First-principles data

Task: estimate the LDA result for IrPtCu9Al intermetallic [Imm2, No. 44] (-1.5% (001) biaxial strain).
Answer: unit-cell edge length a 3.607 Å, b-axis length 7.106 Å, c 11.00 Å, density ρ 11.61 g/cc, average distance from each atom to its closest neighbor 2.520 Å and smallest first-neighbour distance of platinum 2.551 Å

Q: What does PBE give for ordered Ge2.5Si0.5N4 [R-3m, No. 166] (-1.5% (0001) biaxial strain)?
A: The unit-cell edge length a is 5.729 Å, the c is 14.29 Å, the density ρ is 6.171 g/cc, the average distance from each atom to its closest neighbor is 1.908 Å, the smallest first-neighbour distance of nitrogen is 1.889 Å and the longest N–neighbour distance in the first coordination sphere is 1.996 Å.

Q: What does PBE+U give for GdInO3 [P63cm]?
A: The unit-cell edge length a is 6.431 Å and the c is 12.45 Å.
Experimentally, it has a = 6.33, c = 12.334 Å (273 K, diffraction).

Q: What does PBE give for GaAlIn2Sc2N6 [Pm, No. 6] (+0.5% (010) biaxial strain)?
A: The unit-cell edge length a is 5.565 Å, the b-axis length is 3.170 Å, the c is 7.713 Å, the density ρ is 6.106 g/cc, the average distance from each atom to its closest neighbor is 2.186 Å and the smallest first-neighbour distance of scandium is 2.189 Å.

Task: estimate the rev-vdW-DF2 result for a sheet of W2Mo2STe7.
Answer: unit-cell edge length a 3.423 Å, b-axis length 6.295 Å, average distance from each atom to its closest neighbor 2.672 Å and thickness between the outermost atoms 11.00 Å

Task: estimate the PBEsol result for orthorhombic Ag2SO4 [Fddd] (remark: doubtful: the result may have an error that comes from the set-up or the analysis).
Answer: unit-cell edge length a 5.455 Å, b-axis length 11.32 Å and c 12.22 Å
Measurements on it find a = 5.82 Å (oF56, on the paper's own axes).

Task: estimate the PBE result for the tin telluride Sn3Te2 [P2_1/m, No. 11].
Answer: unit-cell edge length a 8.758 Å, b-axis length 4.025 Å, c 9.685 Å, density ρ 6.109 g/cc, average distance from each atom to its closest neighbor 3.091 Å and ∠(a, c) of the conventional cell 103.2 °

Task: estimate the PBEsol result for the mercury barium copper oxide HgBa2CuO4 [P4/mmm, No. 123].
Answer: unit-cell edge length a 3.875 Å, c 9.577 Å, density ρ 6.960 g/cc and average distance from each atom to its closest neighbor 2.146 Å
Experiment gives it a = 3.878, c = 9.507 Å.

Q: What does PBEsol give for cubic CaF2?
A: The unit-cell edge length a is 5.415 Å, the density ρ is 3.266 g/cc and the average distance from each atom to its closest neighbor is 2.345 Å.
Experimentally, CaF2 (Fm-3m) has a = 5.463 Å and a density of 3.1792 g/cm³ (fluorite, 298 K, X-ray diffraction).

Q: What does PBE give for bcc Ta?
A: The unit-cell edge length a is 3.319 Å, the density ρ is 16.44 g/cc and the average distance from each atom to its closest neighbor is 2.874 Å.
When it is measured, a = 3.3 Å (bcc, 298 K) and the density is 16600 kg/m³ (at STP).

Q: What does PBE+U give for the potassium lithium iron oxide K2LiFeO3 [Cmme, No. 67]?
A: The unit-cell edge length a is 6.054 Å, the b-axis length is 10.69 Å and the c is 6.635 Å.

Q: What does PBEsol give for the yttrium scandium nitride YSc2N3 [Immm, No. 71]?
A: The unit-cell edge length a is 3.247 Å, the b-axis length is 4.626 Å, the c is 9.768 Å, the density ρ is 4.999 g/cc and the average distance from each atom to its closest neighbor is 2.254 Å.

Task: estimate the r²SCAN result for SnGeO4 [Pnc2] (-3% biaxial strain in the (001) plane).
Answer: unit-cell edge length a 4.857 Å, b-axis length 4.421 Å, c 5.720 Å, density ρ 6.905 g/cc, average distance from each atom to its closest neighbor 1.866 Å and smallest first-neighbour distance of oxygen 1.823 Å

Task: estimate the PBE result for Cd3ZnS2Se2 [Pm].
Answer: unit-cell edge length a 6.905 Å, b-axis length 4.183 Å, c 7.281 Å, density ρ 4.932 g/cc, average distance from each atom to its closest neighbor 2.514 Å and ∠(a, c) of the conventional cell 90.05 °

Task: estimate the r2SCAN+D3(BJ) result for CdI2-type HfSe2 (pressurized to 4 GPa).
Answer: unit-cell edge length a 3.683 Å, c 5.873 Å, density ρ 8.096 g/cc, average distance from each atom to its closest neighbor 2.641 Å, smallest first-neighbour distance of selenium 2.641 Å and longest Se–neighbour distance in the first coordination sphere 2.641 Å
Experimentally, HfSe2 (P-3m1) at ambient pressure has a = 3.742, c = 6.153 Å (powder X-ray diffraction) and a density of 7.46 g/cm³.

Task: estimate the PBE+U result for the europium manganese cobalt silicide Eu2Mn2CoSi5 [Ibam, No. 72].
Answer: unit-cell edge length a 9.804 Å, b-axis length 12.14 Å and c 5.568 Å

Task: estimate the r²SCAN result for TiIr2NbO8 [Cmmm].
Answer: unit-cell edge length a 6.505 Å, b-axis length 6.522 Å, c 6.232 Å, density ρ 8.204 g/cc, average distance from each atom to its closest neighbor 1.989 Å and smallest first-neighbour distance of titanium 1.966 Å

Task: estimate the PBE+D3(BJ) result for Hf2S2SeTe [P3m1] (+1.2% biaxial strain in the (0001) plane).
Answer: unit-cell edge length a 3.646 Å, c 12.64 Å, density ρ 7.161 g/cc, average distance from each atom to its closest neighbor 2.641 Å, smallest first-neighbour distance of sulfur 2.528 Å and longest S–neighbour distance in the first coordination sphere 2.576 Å

Task: estimate the PBE result for the indium aluminum phosphide In2AlP3 [P-3m1, No. 164].
Answer: unit-cell edge length a 3.810 Å, c 9.333 Å, density ρ 4.947 g/cc and average distance from each atom to its closest neighbor 2.654 Å

Task: estimate the PBE result for aktashite (Hg3Cu6As4S12) (uniaxial [0001] strain of +1%).
Answer: unit-cell edge length a 13.91 Å, c 9.554 Å, density ρ 5.185 g/cc, average distance from each atom to its closest neighbor 2.345 Å, smallest first-neighbour distance of sulfur 2.294 Å and longest S–neighbour distance in the first coordination sphere 2.623 Å
As measured, unstrained Hg3Cu6As4S12 (R3) has a = 13.73, c = 9.329 Å (diffraction). As measured, unstrained Hg3Cu6As4S12 (aktashite, R3) has a density of 5.5 g/cm³ (experimental density).

Task: estimate the PBEsol result for the yttrium nickel boride YNi4B [P6/mmm, No. 191] (uniaxial [11-20] strain of +3%).
Answer: unit-cell edge length a 4.923 Å, c 6.817 Å, density ρ 7.622 g/cc, average distance from each atom to its closest neighbor 2.218 Å, smallest first-neighbour distance of yttrium 2.799 Å and longest Y–neighbour distance in the first coordination sphere 3.409 Å

Task: estimate the PBE result for Ta3V8W [R3m] (+2.4% biaxial strain in the (0001) plane).
Answer: unit-cell edge length a 5.138 Å, c 23.97 Å, density ρ 10.31 g/cc, average distance from each atom to its closest neighbor 2.621 Å, smallest first-neighbour distance of vanadium 2.474 Å and longest V–neighbour distance in the first coordination sphere 2.575 Å

Task: estimate the PBEsol result for the sodium zinc mercury bromide Na2ZnHgBr6 [P4/mmm, No. 123] (pressurized to 4.5 GPa).
Answer: unit-cell edge length a 5.140 Å, c 10.29 Å, density ρ 4.831 g/cc, average distance from each atom to its closest neighbor 2.667 Å and mean bond length between the Na site and its 12 nearest neighbours 3.652 Å

Q: What does r²SCAN give for FeBiLaScO6 [R3, No. 146] (remark: not the ground state)?
A: The unit-cell edge length a is 5.682 Å, the c is 13.88 Å, the density ρ is 6.994 g/cc, the average distance from each atom to its closest neighbor is 2.084 Å, the smallest first-neighbour distance of scandium is 2.078 Å and the longest Sc–neighbour distance in the first coordination sphere is 2.114 Å.

Q: What does PBE give for an ultrathin sheet of copper chloride CuCl2 (uniaxial strain ε_yy = +1.5%, y in-plane and ⊥ shortest lattice vector) (remark: doubtful)?
A: The unit-cell edge length a is 3.282 Å.

Task: estimate the PBE result for In3PAsBi [Pm] (-1.6% biaxial strain in the (001) plane).
Answer: unit-cell edge length a 7.652 Å, b-axis length 4.383 Å, c 11.11 Å, density ρ 5.879 g/cc, average distance from each atom to its closest neighbor 2.664 Å and smallest first-neighbour distance of bismuth 2.844 Å

Q: What does PBEsol give for C14 Cr2Ta?
A: The unit-cell edge length a is 4.839 Å, the c is 7.964 Å, the density ρ is 11.72 g/cc, the average distance from each atom to its closest neighbor is 2.535 Å, the smallest first-neighbour distance of chromium is 2.372 Å and the longest Cr–neighbour distance in the first coordination sphere is 2.467 Å.
When it is measured, a = 4.932, c = 8.082 Å (MgZn2 type (C14)) and the density is 11.2 g/cm³ (C14).

Q: What does PBE give for Mg2GeSiN4 [Pc, No. 7] (uniaxial [010] strain of -1.5%)?
A: The unit-cell edge length a is 5.133 Å, the b-axis length is 5.347 Å, the c is 8.364 Å, the density ρ is 3.756 g/cc, the average distance from each atom to its closest neighbor is 1.851 Å and the smallest first-neighbour distance of magnesium is 2.074 Å.

Q: What does r²SCAN give for Na2H8AsPO10 [Pm, No. 6]?
A: The unit-cell edge length a is 5.374 Å, the b-axis length is 6.986 Å, the c is 5.750 Å, the density ρ is 2.463 g/cc, the average distance from each atom to its closest neighbor is 1.276 Å and the ∠(a, c) of the conventional cell is 92.82 °.

Task: estimate the PBE result for Sn2GeSeTe2 [P2_1/m, No. 11].
Answer: unit-cell edge length a 7.548 Å, b-axis length 4.358 Å, c 10.76 Å, density ρ 6.046 g/cc, average distance from each atom to its closest neighbor 2.933 Å and ∠(a, c) of the conventional cell 90.45 °

Q: What does PBEsol give for SnSSe [R3m, No. 160] (uniaxial [1-100] strain of +1.6%)?
A: The unit-cell edge length a is 7.582 Å, the c is 18.27 Å, the density ρ is 5.086 g/cc, the average distance from each atom to its closest neighbor is 2.621 Å, the smallest first-neighbour distance of tin is 2.572 Å and the longest Sn–neighbour distance in the first coordination sphere is 2.716 Å.

Q: What does r²SCAN give for the niobium ruthenium iridium oxide NbRu2IrO8 [Imm2, No. 44]?
A: The unit-cell edge length a is 6.456 Å, the b-axis length is 6.575 Å, the c is 6.149 Å, the density ρ is 7.828 g/cc, the average distance from each atom to its closest neighbor is 1.969 Å and the longest Ir–neighbour distance in the first coordination sphere is 1.998 Å.